Simulation summary

MgCd2Te3 (space group Imm2)
functional: PBEsol+D3(BJ)
theoretical band-gap energy: 1.18 eV

C3 Si2 Ta1 (space group P3m1), (0001)-plane biaxial strain: -2.4%
functional: PBEsol
theoretical band-gap energy: 0.00 eV

Mg1 S1 Se2 Te1 Zn3 (space group Pm)
functional: PET-OMAD-S (machine-learned potential)
V/N: 23.8 Å³ per atom

cubic cesium manganese fluoride (space group Pm$\bar{3}$m)
functional: PBEsol
remark: not the ground state
largest on-site spin moment: 4.469 Bohr magnetons
experimental value: ordered moment = 4.77 μB (for Mn, 10 K, neutron powder diffraction)

Mn2FeTe3 (space group R32), -1.5% biaxial strain in the (0001) plane
functional: PBE
theoretical band-gap energy: 0.00 eV

NbMoS3Se (space group P3m1)
functional: RPBE
DOS near E$_F$ (about ±0.2 eV): 0.453 states/eV per atom

Pb2Sn4SSe5 (space group Cm)
functional: r2SCAN
V/N: 28.1 Å³ per atom

Al2 Hf1 O6 Pb1 (space group I$\bar{4}$2m), at 10 GPa
functional: HSE06
theoretical band-gap energy: 3.41 eV

SbF3 (space group Fm-3m)
functional: LDA
electron effective mass m*: 0.49 m0

alpha-ferrous sulfate, +2.4% strain along the [100] axis, no transverse cell relaxation
functional: LDA+U
total magnetic moment per atom: 0.67 μB/atom

Sn3Ge2 (space group P4/mbm), +0.5% uniaxial strain along [110]
functional: GFN1-xTB (tight binding)
strain-induced change in total energy: 0.037 meV per atom
uniaxial stress (+ tensile, − compressive): 0.449 GPa

ordered In$_{0.5}$Ga$_{0.5}$Se (space group R3m)
functional: r²SCAN+rVV10
electron effective mass m*: 0.12 m0

Li3Ga3NbO8 (space group R-3m)
functional: MACE-MPA-0 (machine-learned potential)
bulk modulus K: 99 GPa

ordered In$_{0.5}$Al$_{0.5}$Sb (space group P$\bar{4}$m2)
functional: PET-OMAD-S+D3(BJ) (machine-learned potential)
V/N: 30.6 Å³ per atom

Al1 Co2 W1 (space group Fm$\bar{3}$m), collinear AFM, moments changing sign from one (110) plane to the next
functional: SCAN
remark: doubtful: it includes the strain energy of another functional's geometry
energy relative to the ferromagnetically initialized state: 98.58 meV per Co atom

ordered Sn$_{0.2}$Si$_{0.8}$C (space group P3m1), at 3 GPa
functional: r2SCAN
V/N: 11.2 Å³ per atom

Ga4Se3Te3 (space group P2/m), on the lattice of Al4Se3Te3
functional: LDA
DOS near E$_F$ (about ±0.2 eV): 0.358 states/eV per atom

As1 Ga1 N1 Sb1 (space group Pm)
functional: PET-OMat-S (machine-learned potential)
V/N: 20.1 Å³ per atom

hcp osmium
functional: PBEsol
basal-plane resistivity scaling figure of merit (ρ$_{0λ}$): 6.359 10⁻¹⁶ Ω m²
c-axis resistivity–mean free path product: 4.300 10⁻¹⁶ Ω m²

Ge1 O8 Pb2 Si1 (space group Cmm2), constrained to the Sn$_2$GeSiO$_8$ lattice
functional: PBEsol
mean nearest-neighbor separation: 1.845 Å
average nearest-neighbor distance at the 6-coordinate Pb site: 2.092 Å

Ag1 Cu2 Sn1 (space group P$\bar{6}$m2)
functional: LDA
theoretical band-gap energy: 0.00 eV

alpha-tin
functional: SevenNet-0 (machine-learned potential)
V/N: 36.7 Å³ per atom
experimental value: volume = 34.19 Å³/atom (diffraction)

Sb1 Sc1 Se3 (space group R3m)
functional: HSE06
theoretical band-gap energy: 1.10 eV

olivine lithium manganese phosphate, +3% strain along the [001] axis, no transverse cell relaxation
functional: PET-OMat-S (machine-learned potential)
remark: not the ground state
strain-induced change in total energy: 4.686 meV per atom
uniaxial stress (+ tensile, − compressive): 4.369 GPa

beta-tin nitride (space group P6$_3$/m)
functional: MACE-MPA-0+D3(BJ) (machine-learned potential)
remark: without LO-TO splitting
ω$_{max}$(Γ): 730 cm-1

Fe5Co2PtNi2 (space group P4/mmm)
functional: PBE
DOS near E$_F$ (about ±0.2 eV): 1.090 states/eV per atom
spin polarization near the Fermi level: -72.39 %
largest on-site spin moment: 2.880 Bohr magnetons

Al1 As1 In4 Sb4 (space group Imm2)
functional: PET-OMat-S (machine-learned potential)
bulk modulus K: 41 GPa

Ba1 Hg1 Pb1 Se3 (space group P$\bar{6}$)
functional: PBE
mass density: 5.048 g cm⁻³
mean nearest-neighbor separation: 2.945 Å
lattice parameter a: 7.623 Å
lattice constant c: 5.112 Å
average nearest-neighbor distance at the 6-coordinate Ba site: 3.303 Å

Co1 Si2 Zr1 (space group Pmn2$_1$)
functional: PBEsol
V/N: 13.9 Å³ per atom

Al3 As2 Ga1 Sb2 (space group Pm), uniaxial [010] strain of +2%
functional: GW (G₀W₀@PBEsol)
theoretical band-gap energy: 0.86 eV

Cd2P2O7 (space group C2/m)
functional: PBEsol
E$_f$: -1.92 eV per atom

Sb4NCl (space group P3m1)
functional: optB88-vdW
V/N: 26.0 Å³ per atom